DFT results

We ran EAM (force field) on monoclinic W₃Ag in No. 10 (remark: without LO-TO splitting) and found that its highest Γ-point phonon frequency is 223 cm⁻¹. We ran DFT (PBEsol) on cubic tungsten trioxide (+1.2% strain applied along the [111] axis) and found that its lowest zone-center optical phonon frequency (negative if imaginary) is -264.5 cm⁻¹. When Cs2LiGaH4F2 in C2/m is calculated with GW (G0W0@PBE), the calculated smallest valence-to-conduction band gap at the same k-point is 4.858 eV. When 51R-silicon carbide (biaxial ε∥ = +1.5%, (0001) plane) is calculated with DFT (PBE), the hole conductivity effective mass (directional harmonic mean) is 0.507 m_e, the strain energy per atom is 8.167 meV per atom and the direction-averaged in-plane stress σip (positive for tension) is 8.149 GPa. Experiment gives unstrained SiC (α, P63mc) a hole mass of 1 m_e (weighted average). When thortveitite (scandium disilicate) in No. 12 is calculated with DFT (PBEsol), the elastic-constant Debye temperature TD is 683.3 K. We ran PET-OMAD-S (machine-learned potential) on monoclinic Ta₂NbWO₈ in No. 12 (Immm ordered phase) and found that its ΔE relative to the C2/m configuration is -2.771 meV per atom. We ran r2SCAN meta-GGA on cubic calcium metavanadate in No. 225 and found that its V/N is 11.3 Å³ per atom. We ran BLYP on LiAg2Al in P4/mmm (+0.5% biaxial strain in the (001) plane) and found that its V/N is 17.1 Å³ per atom. In the lab, unstrained LiAg2Al (Fm-3m) shows a volume of 15.74 Å³/atom (diffraction). We ran DFT (PBE) on Li2TaVO6 in R3 and found that its heat of formation is -2.52 eV atom⁻¹. We ran DFT (PBE) on trigonal PbNbAsO₆ in No. 149 (remark: without LO-TO splitting) and found that its highest Γ-point phonon frequency is 704 cm⁻¹. We ran PBE+D3(BJ) on trigonal Pt₂SnTe₆ in No. 164 (-3% strain applied along the [11̄00] axis) and found that its density of states within about 0.2 eV of the Fermi energy is 0.460 states/eV per atom, its strain energy per atom is 5.377 meV per atom and its stress along the uniaxial loading direction (positive for tension) is -2.091 GPa. We ran PET-OMAD-S (machine-learned potential) on orthorhombic VCoSi in No. 62 (biaxial ε∥ = -3%, (001) plane) and found that its strain energy per atom is 25.91 meV per atom and its direction-averaged in-plane stress σip (positive for tension) is -12.33 GPa.